Calculated properties

Within GGA-PBEsol, La2NTeF in C2/m (on the lattice of La2NSeF) is found to have a theoretical minimum direct band gap of 1.659 eV. Within LDA, NiZnC4N4 in P42/mcm is found to have a theoretical minimum direct band gap of 3.187 eV. Within HSE, Cd1 Na6 S4 in P63mc, #186 (on the lattice of Na6FeS4) is found to have a theoretical minimum direct band gap of 3.257 eV. Experiment gives unstrained Cd1 Na6 S4 (P63mc) a band gap of 2.92 eV (diffuse reflectance). B1 Ga1 N2 in P-4m2, #115 (+2% uniaxial strain along [110]) was studied in HSE, where its theoretical minimum direct band gap equals 4.750 eV, its E(ε) − E(0) equals 3.543 meV/atom and its applied uniaxial stress (σ > 0 for tension) equals 6.858 GPa. Within HSE, Mg4 O8 Ti1 Zr1 in P-1, #2 is found to have a theoretical minimum direct band gap of 4.692 eV. Within GW (G₀W₀@HSE06), C6H4F8N2O6 in P-1, #2 (+1.6% biaxial strain in the (100) plane) is found to have a theoretical minimum direct band gap of 9.791 eV. Sr2YBiO2Te3 in Cm (+2.4% biaxial strain in the (001) plane, other dimensions held) was studied in r²SCAN, where its theoretical minimum direct band gap equals 2.286 eV. Within HSE06+D3, C34H16 in P21/c, #14 (-1.5% biaxial strain in the (001) plane) is found to have a theoretical minimum direct band gap of 2.054 eV and an orientationally averaged effective hole mass (harmonic average) of 2.738 m_e. chalcopyrite cadmium germanium arsenide in I-42d, #122 was studied in HSE12, where its theoretical minimum direct band gap equals 0.838 eV. As measured, it has a band gap of 0.53 eV. C2 Ca1 N2 S2 in C2/c, #15 was studied in GGA-PBEsol, where its theoretical minimum direct band gap equals 3.444 eV. Within r²SCAN, Ca1 Cd1 O4 Zn2 in P3m1, #156 is found to have a theoretical minimum direct band gap of 1.207 eV. Hf3 S8 Zr1 in R-3m, #166 was studied in HSE06+D3(BJ), where its theoretical minimum direct band gap equals 1.649 eV. Pb4 Se5 Sn1 in R-3m, #166 (-2.4% uniaxial strain along [1-100]) was studied in HSE, where its theoretical minimum direct band gap equals 0.511 eV. Ca3 O1 Si1 in Pnma, #62 (-1.5% uniaxial strain along [100]) was studied in HSE, where its theoretical minimum direct band gap equals 0.610 eV, its E(ε) − E(0) equals 1.965 meV/atom and its applied uniaxial stress (σ > 0 for tension) equals -1.950 GPa. When unstrained Ca3 O1 Si1 (Pnma) is measured, the band gap is 0.87 eV (powder, diffuse reflectance). BaAsP2 in P-1 was studied in GGA-PBEsol, where its theoretical minimum direct band gap equals 0.626 eV. Within r²SCAN, CaLaBiZrO6 in R3 (on the lattice of SrLaBiZrO6) is found to have a theoretical minimum direct band gap of 3.916 eV. Within CAM-B3LYP, wurtzite-stannite copper cadmium germanium sulfide in Pmn21, #31 (+1% biaxial strain in the (010) plane) is found to have a theoretical minimum direct band gap of 4.513 eV. Experiment gives unstrained Cu2CdGeS4 (orthorhombic wurtzite-like, Pmn21) a band gap of 2.05 eV (quoted from earlier experiment). H1 Ir1 S2 in Pmn21, #31 was studied in HSE06+D3(BJ), where its theoretical minimum direct band gap equals 1.814 eV and its median photon energy hν for optical transitions equals 4.869 eV. Pt1 S3 Se1 Ti1 in Pm, #6 was studied in HSE, where its theoretical minimum direct band gap equals 1.513 eV. Al4 As5 In2 P1 in P3m1, #156 was studied in GW (G₀W₀@HSE06), where its theoretical minimum direct band gap equals 2.037 eV. Cd1 Mg1 Se2 in Amm2, #38 was studied in DD-r²SCANH, where its theoretical minimum direct band gap equals 2.903 eV and its median photon energy hν for optical transitions equals 7.165 eV. Within evGW@r²SCAN, calcium nitride in P63/mmc, #194 is found to have a theoretical minimum direct band gap of 2.460 eV and a median photon energy hν for optical transitions of 5.564 eV. Experimentally, Ca3N2 (α, anti-bixbyite, Ia-3) has a band gap of 1.55 eV. Within HSE, Ge7 S2 Se1 Te4 in R3m, #160 (+1.6% biaxial strain in the (0001) plane) is found to have a theoretical minimum direct band gap of 0.951 eV. corundum-type Mg4Ta2O9 (at 12 GPa) was studied in GGA-PBEsol, where its theoretical minimum direct band gap equals 4.234 eV.